DFT results

Within r2SCAN+rVV10, ordered CdTe0.2S0.8 (I-4m2, tetragonal) is found to have a compression modulus of 58 GPa.
Within DFT (r2SCAN), orthorhombic Ni3Sb is found to have an elastic shear modulus of 58 GPa and a Young's modulus (Y) of 158 GPa.
CoLa2CaO6 (R-3, rhombohedral) was studied in r2SCAN+rVV10, where its ΔH_f equals -2.9 eV atom⁻¹.
InSiS3 (I4/m, tetragonal) was studied in r2SCAN+rVV10, where its mean atomic volume equals 26 Å³ per atom.
the NiThGe3 (11-1) surface (P2/m, monoclinic) (spin-unpolarized) was studied in DFT (r2SCAN), where its WF equals 3.8 eV.
Within DFT (r2SCAN), the (31-1) surface of SrNb2O6 (C2/c) is found to have an E_surf of 0.7 J m⁻².
Within r2SCAN0, MgLu2Te4 (Fd-3m, cubic) is found to have a ΔH_f of -1.6 eV atom⁻¹.
Within r2SCAN+rVV10, VRe2O9 (P4/ncc) is found to have a compression modulus of 35 GPa.
the Ru2ThGe2 (001) surface (I4/mmm, tetragonal) was studied in DFT (r2SCAN), where its WF equals 2.8 eV.
NiAs2 (C2/c, monoclinic) was studied in hybrid DFT (HSE06), where its net magnetization equals 0.0 μB per atom.
Within r2SCAN+U, Na2Ni3O5 (P-1) (remark: the magnetic order is undecided) is found to have a maximum local moment m_max of 1.48 μB and an energy gain of the FM state over the most stable alternative spin configuration of -1 meV per magnetic atom.
Within PBEsol+DMFT at 600 K with a fixed double counting, paramagnetic, theta-Ni2Si is found to have a DMFT bandgap E_g in the PM phase of 0.0 eV, a mass enhancement m*/m from DFT+DMFT of 1.31, a DMFT electronic specific heat coefficient per formula unit of 5.0 mJ/(mol K²), a maximum DMFT instantaneous local moment √⟨m_z²⟩ of 0.99 μB and a largest long-lived local moment along one axis in paramagnetic DMFT of 0.10 μB. Experimentally, Ni2Si (Pnma) has a band gap of 0 eV (metallic, no gap).
CrSr2SbO6 (Fm-3m, cubic) was studied in r2SCAN+U, where its theoretical density equals 6.02 g/cm3 and its formation energy with respect to competing phases equals 8 meV per atom.
Within DFT (r2SCAN), beta-Si3N4 is found to have a theoretical density of 3.20 g/cm3, a formation energy with respect to competing phases of -500 meV per atom and a cohesive energy E_c of 6.02 eV atom⁻¹. Experimentally, it has a density of 3.187 g/cm³ (β, X-ray density). Experimentally, Si3N4 (hexagonal) has a cohesive energy of 5.93 eV per atom (atomization energy from thermochemical data at 298 K).
CdLiCl3 (P2_1/m, monoclinic) was studied in the RPA on the rivals' mixture (on r2SCAN's orbitals), where its E_RPA(compound) − E_RPA(competing phases) equals 12 meV per atom.
Sr3AsP2 (P-62m, hexagonal) was studied in r2SCAN+rVV10, where its compression modulus equals 48 GPa.
Within hybrid DFT (HSE06), GdFeO3-type VYO3 is found to have a mean atomic volume of 11 Å³ per atom. Measurements on VYO3 (Pnma) find a volume of 11.14 Å³/atom (diffraction).
Within DFT (r2SCAN), the GaNiHf4 (101) surface (P4/mcc, tetragonal) is found to have a WF of 3.7 eV.
Within DFT (r2SCAN), the (211) surface of ZrZn (Pm-3m) is found to have an E_surf of 1.9 J m⁻².
orthorhombic GaFeO3 (Pna2_1, orthorhombic) was studied in DFT (r2SCAN), where its ΔH_f equals -1.9 eV atom⁻¹.
Ca3P14 (P21/c) was studied in DFT (r2SCAN), where its net magnetization equals 0.0 μB per atom.
columbite-type V2ZnO6 was studied in PBEsol+DMFT at 600 K, paramagnetic, where its maximum DMFT instantaneous local moment √⟨m_z²⟩ equals 1.46 μB, its largest long-lived local moment along one axis in paramagnetic DMFT equals 0.00 μB and its PM-phase electronic gap within DMFT equals 2.46 eV. Experiment gives V2ZnO6 (C2/m) a band gap of 2.09 eV (powder, diffuse reflectance).
MnCd3Te4 (Pmm2, orthorhombic) was studied in r2SCAN+rVV10, where its mean atomic volume equals 34 Å³ per atom.
NaYO2 (C2/c) was studied in DFT (r2SCAN), where its ΔH_f equals -3.1 eV atom⁻¹.